YAu2P2 [I4/mmm], on the lattice of YNi2P2 by DFT-PBE => theoretical energy band gap 0.0 eV
AlB3N2P2 [R3m], at 6 GPa by DFT-PBEsol => relative change in volume ΔV/V_0 -2.826 %
ordered Mg0.25Cd0.25Zn0.5O [Cm] by PBE+D3(BJ) => electron effective mass 0.16 mₑ
AlIn4NP4 [R3m] by PET-OMat-S (machine-learned potential) => lowest optical-branch frequency at the BZ center (negative for an imaginary mode) -84.27 cm^-1
SnCO4 [P21] by mBJ => theoretical direct band gap 3.644 eV
Ruddlesden-Popper distrontium stannate [I4/mmm], +2.4% biaxial strain in the (100) plane by DFT-PBEsol => electron effective mass 0.34 mₑ
ordered Mg0.2Cd0.2Zn0.6S [R3m] by MACE-MPA-0+D3(BJ) (machine-learned potential) => lowest optical-branch frequency at the BZ center (negative for an imaginary mode) 36.64 cm^-1
CrB-type HfAl [Cmcm], at 15 GPa by DFT-r2SCAN => cell parameter a 3.120 angstrom, lattice constant b 10.49 angstrom, c-axis length 4.146 angstrom, density 10.06 g cm⁻³, avg. NN distance r_NN 2.653 angstrom, smallest first-neighbour distance of hafnium 2.772 angstrom; vs experiment: HfAl (Bf type, Cmcm) at ambient pressure: density = 9.07 g/cm³ (powder, X-ray density from cell); HfAl (Cmcm): a = 3.253, b = 10.831, c = 4.282 Å (quoted from Edshammar, on the paper's own axes)